First-principles data

| compound | space group | case | method | remark | highest-frequency Γ mode without LO–TO splitting [cm⁻¹] | expt. |
|---|---|---|---|---|---|---|
| CdYAsSe | R3m | - | PET-OMat-S (machine-learned potential) | without LO-TO splitting | 209 | - |
| Cu$_{2}$AlBSe$_{4}$ | I$\bar{4}$ | - | r2SCAN meta-GGA | without LO-TO splitting | 539 | - |
| ordered Zn$_{1.5}$Cd$_{0.5}$BiPN$_{4}$ | P1 | keeping the Zn$_{3}$CdIn$_{2}$P$_{2}$N$_{8}$ lattice | HSE06 hybrid DFT | without LO-TO splitting | 974 | - |
| hexagonal InFeO$_{3}$ | P6$_{3}$/mmc | - | MACE-MPA-0 (machine-learned potential) | not the ground state; without LO-TO splitting | 521 | - |
| wolframite InTaO$_{4}$ | - | under biaxial strain of -1% in the (001) plane | r2SCAN meta-GGA | without LO-TO splitting | 833 | unstrained InTaO4 (P2/c): highest zone-centre phonon = 829 cm⁻¹ (powder, Raman scattering) |
| Sc$_{2}$SbTe | R3m | - | DFT (PBEsol) | without LO-TO splitting | 230 | - |
| Ge$_{5}$Si$_{2}$C | P3m1 | under uniaxial strain of -0.75% in the [11$\bar{2}$0] direction | r2SCAN meta-GGA | without LO-TO splitting | 743 | - |
| FrLaO2 | P63/mmc | - | HSE06 hybrid DFT | without LO-TO splitting | 433 | - |
| SbNO | Cc | under biaxial strain of -0.5% in the (001) plane | BEEF-vdW | without LO-TO splitting | 812 | - |
| NbIrPb | F-43m | - | MACE-MPA-0 (machine-learned potential) | without LO-TO splitting | 154 | - |
| RbAgTiF$_{6}$ | P312 | - | DFT (PBEsol) | without LO-TO splitting | 575 | - |
| AuBiF$_{4}$ | I4$_{1}$/amd | - | r2SCAN+D4 | without LO-TO splitting | 410 | - |